First-principles data

Within r2SCAN, WSi2 (Cmcm) is found to have a ΔHf of 0.00 eV/atom. Experimentally, WSi2 (I4/mmm) has a formation enthalpy of -91.8 kJ/mol.
BaLaS2F (No. 129) was studied in r2SCAN, where its ΔHf equals -2.96 eV/atom.
Cr2Se2ClI (No. 25) was studied in r2SCAN+rVV10, where its ΔHf equals -1.01 eV/atom.
Within PET-MAD-S 1.6 (machine-learned potential), PbBi2Po4 (No. 166) (remark: doubtful: it includes the strain energy of another functional's geometry) is found to have a ΔHf of -0.16 eV/atom.
the Rh-Sn compound Rh2Sn (No. 62) was studied in SOGGA (remark: doubtful: it includes the strain energy of another functional's geometry), where its ΔHf equals -0.41 eV/atom.
Within MACE-MPA-0 (machine-learned potential), the La-Ni-Ga compound La2NiGa6 (No. 225) is found to have a ΔHf of -0.61 eV/atom.
Within r2SCAN, the Sr-Cu-Ag-Zn compound Sr6CuAg5Zn6 (No. 189) is found to have a ΔHf of -0.17 eV/atom.
Within r2SCAN+rVV10, a two-dimensional (2D) nanosheet of niobium(IV) sulfide (No. 166) (1 layer thick) (remark: doubtful: it includes the strain energy of another functional's geometry) is found to have a ΔHf of -1.13 eV/atom.
trisilver arsenate (No. 161) was studied in r2SCAN (remark: doubtful: two programs disagree under PBEsol), where its ΔHf equals -0.77 eV/atom. In experiments on Ag3AsO4 (P-43n), the formation enthalpy is -634 kJ/mol, or -0.821 eV per atom (at 298 K).
BaAl2S2Se2 (No. 66) was studied in PBEsol, where its ΔHf equals -1.40 eV/atom.
Cd2Zn2Se3Te (R3m) was studied in SevenNet-0 (machine-learned potential), where its ΔHf equals -0.60 eV/atom.
Tl2TaNbO2Br8 (P1) was studied in LDA (remark: doubtful: it includes the strain energy of another functional's geometry), where its ΔHf equals -1.63 eV/atom.
TiTaNb3C4 (Cm) was studied in PET-OMat-S (machine-learned potential), where its ΔHf equals -0.66 eV/atom.
Within PBEsol, Nb3Ti3Ge2Si (P-62m) is found to have a ΔHf of -0.66 eV/atom.
Al2In2NPAs2 (No. 25) was studied in r2SCAN, where its ΔHf equals -0.41 eV/atom.
Within HSE06, V2NAs (P63/mmc) (remark: doubtful: it includes the strain energy of another functional's geometry) is found to have a ΔHf of -0.79 eV/atom.
Within SCAN+rVV10, calcium rhodium silicide (CaRh2Si2) (No. 139) (remark: doubtful: it includes the strain energy of another functional's geometry) is found to have a ΔHf of -1.07 eV/atom.
Mo3Re2S7Te3 (No. 8) was studied in rVV10, where its ΔHf equals -0.52 eV/atom.
Within PET-OMat-S (machine-learned potential), the Rb-In-Ga compound Rb4InGa5 (No. 44) is found to have a ΔHf of -0.11 eV/atom.
Within HSE06, rubidium rhodium hydride (Rb3RhH6) (No. 225) is found to have a ΔHf of -0.38 eV/atom.
Within BEEF-vdW, Fe2CrCSn (P4/mmm) (remark: doubtful: it includes the strain energy of another functional's geometry) is found to have a ΔHf of 0.08 eV/atom.
Within MACE-MPA-0+D3(BJ) (machine-learned potential), zinc telluride (No. 59) is found to have a ΔHf of -0.28 eV/atom. In experiments on ZnTe (F-43m), the formation enthalpy is -119.3 kJ/mol (298 K).
the Mg-Au-Zn compound Mg3Au2Zn (No. 123) was studied in HSE06 (remark: doubtful: it includes the strain energy of another functional's geometry), where its ΔHf equals -0.42 eV/atom.
the Au-Al compound Au8Al (No. 12) was studied in r2SCAN, where its ΔHf equals -0.10 eV/atom.